{"compound": "Cd5OSe4", "space_group": "I-4m2, tetragonal", "method": "MACE-MPA-0+D3(BJ) (machine-learned potential)", "formation energy [eV per atom]": -0.66}
{"compound": "PdPt2Bi2", "space_group": "R-3m, rhombohedral", "method": "OFR2", "density of states within about 0.2 eV of the Fermi level [states/eV per atom]": 0.418}
{"compound": "NbMoRuPt", "space_group": "Pmmm, orthorhombic", "method": "DFT (r2SCAN)", "lattice constant a [Å]": 3.909, "lattice constant b [Å]": 3.952, "lattice constant c [Å]": 3.972, "density [g/cm³]": 13.13, "mean distance to the nearest neighbour [Å]": 2.779}
{"compound": "Ca3La2", "space_group": "C2/m, monoclinic", "method": "DFT-PBEsol", "lattice constant a [Å]": 6.494, "lattice constant b [Å]": 3.748, "lattice constant c [Å]": 15.74, "density [g/cm³]": 3.486, "mean distance to the nearest neighbour [Å]": 3.680, "mean distance from Ca to its 12 nearest neighbours [Å]": 3.801}
{"compound": "diamond-cubic Ge", "space_group": "Fd-3m", "experimental value": "thermal conductivity = 58.6 W/(m K) (diamond cubic, 298 K)", "method": "PET-OMAD-S (machine-learned potential)", "mean lattice thermal conductivity at 300 K [W/(m K)]": 41.63, "mean lattice thermal conductivity at 300 K with a single isotope of each element [W/(m K)]": 45.92}
{"compound": "TiSi2C3", "space_group": "P3m1, trigonal", "method": "DFT-PBEsol", "remark": "doubtful", "mean electronic relative permittivity": 11.44, "long-wavelength refractive index (mean over directions)": 3.383}
{"compound": "InGa4As5", "space_group": "R3m, rhombohedral", "method": "DFT-PBEsol", "remark": "without LO-TO splitting", "highest zone-center phonon [cm⁻¹]": 268}
{"compound": "RbAlPH", "space_group": "P63mc, hexagonal", "method": "DFT (LDA)", "hole mass (harmonic mean over directions) [m_e]": 0.783, "shear modulus (Hill average) [GPa]": 27.92, "Young's modulus (Hill average) [GPa]": 69.38, "elastic constant C11 [GPa]": 93.88, "elastic constant C12 [GPa]": 37.93}
{"compound": "MgYAgCu", "space_group": "F-43m, cubic", "method": "DFT-PBEsol", "elastic Debye temperature [K]": 229.0}
{"compound": "vanadium monoselenide", "space_group": "P63/mmc, hexagonal", "experimental value": "volume = 16.59 Å³/atom (diffraction)", "method": "DFT (r2SCAN)", "remark": "not the ground state", "volume [Å³ per atom]": 19.3}
{"compound": "Cs2PbBrI3", "space_group": "Immm", "system": "+0.8% biaxial strain in the (001) plane", "method": "SevenNet-l3i5+D3(BJ) (machine-learned potential)", "volume [Å³ per atom]": 51.2}
{"compound": "K3La2YTe6", "space_group": "C2/m, monoclinic", "method": "DFT (LDA)", "formation energy [eV per atom]": -1.45}